Calculated properties

- SrGeSeS in Pmc21: r²SCAN+rVV10 volume per atom 24.3 Å³ per atom
- Zr2Mo12P7 in P-6: DFT (PBEsol) volume per atom 14.9 Å³ per atom
- TiW2Re in Fm-3m: DFT (PBE) volume per atom 15.6 Å³ per atom
- Be2HfF8 in I-4: r2SCAN meta-GGA volume per atom 10.2 Å³ per atom
- Cs2S2O5 in P21/m: r²SCAN+rVV10 volume per atom 19.6 Å³ per atom
- α-hafnium nitride iodide: HSE06+D3 volume per atom 22.9 Å³ per atom
- CsYMo2O8 in P-3m1: r2SCAN meta-GGA volume per atom 21.3 Å³ per atom
- barium metaborate in R-3c: r2SCAN meta-GGA volume per atom 14.2 Å³ per atom; vs experimental value: volume = 14.01 Å³/atom (298 K, diffraction)
- Na6ZnO4 in P63mc: r2SCAN meta-GGA volume per atom 12.9 Å³ per atom
- BaAg2As4 in I4/mmm: r²SCAN+rVV10 volume per atom 25.9 Å³ per atom
- molybdenite (moly disulfide) in P63/mmc: r²SCAN+D4 volume per atom 18.3 Å³ per atom; vs experimental value: volume = 17.86 Å³/atom (diffraction)
- antimony chloride oxide in P21/m: r²SCAN+D4 volume per atom 23.0 Å³ per atom; vs experimental value: SbOCl (P21/c): volume = 22.66 Å³/atom (diffraction)
- calcium carbonate in R32: DFT (PBEsol) volume per atom 12.3 Å³ per atom; vs experimental value: CaCO3 (R-3c): volume = 12.27 Å³/atom (diffraction)
- ZnBe2S3 in Imm2: r2SCAN meta-GGA volume per atom 16.0 Å³ per atom
- InGaO3 in R3c: HSE06 hybrid DFT volume per atom 11.0 Å³ per atom; vs experimental value: InGaO3 (P63/mmc): volume = 11.42 Å³/atom (diffraction)
- LiPdCuBe in P4/nmm: DFT (PBEsol) volume per atom 11.7 Å³ per atom
- ScTiGe in P4/nmm: DFT (PBEsol) volume per atom 18.0 Å³ per atom
- Mg2OsSi in P63/mmc: r2SCAN meta-GGA volume per atom 16.8 Å³ per atom
- vacancy-ordered double perovskite cesium hexaiodozirconate: r²SCAN+rVV10 volume per atom 43.3 Å³ per atom
- platinum diboride in R-3m: r2SCAN meta-GGA volume per atom 10.5 Å³ per atom
- RhPt2Bi3 in P3m1: r²SCAN+D4 volume per atom 23.3 Å³ per atom
- LaCuBi2 in I4/mmm: r²SCAN+rVV10 volume per atom 26.4 Å³ per atom
- InTaSeS in P3m1: r2SCAN meta-GGA volume per atom 22.4 Å³ per atom
- CsScO2 in I-42d: DFT (PBEsol) volume per atom 20.1 Å³ per atom
- CaLaOs4Si4 in P4/mmm: r²SCAN+rVV10 volume per atom 17.3 Å³ per atom
- CdSnTeO6 in R3: HSE06 hybrid DFT volume per atom 14.0 Å³ per atom
- NaZn2ScS4 in P-3m1: r2SCAN meta-GGA volume per atom 19.9 Å³ per atom
- MoO3 in P21/c: r²SCAN+D4 volume per atom 12.9 Å³ per atom; vs experimental value: MoO3 (Pnma): volume = 12.68 Å³/atom (diffraction)
- PbSc2S4 in Pnma: r²SCAN+rVV10 volume per atom 21.4 Å³ per atom; vs experimental value: volume = 21.40 Å³/atom (diffraction)
- BaCu7Tl3P16 in P-43n: r2SCAN meta-GGA volume per atom 18.1 Å³ per atom
- InGa2N3 in Cmc21: HSE06 hybrid DFT volume per atom 12.6 Å³ per atom
- LuPtSn in F-43m: r2SCAN meta-GGA volume per atom 23.1 Å³ per atom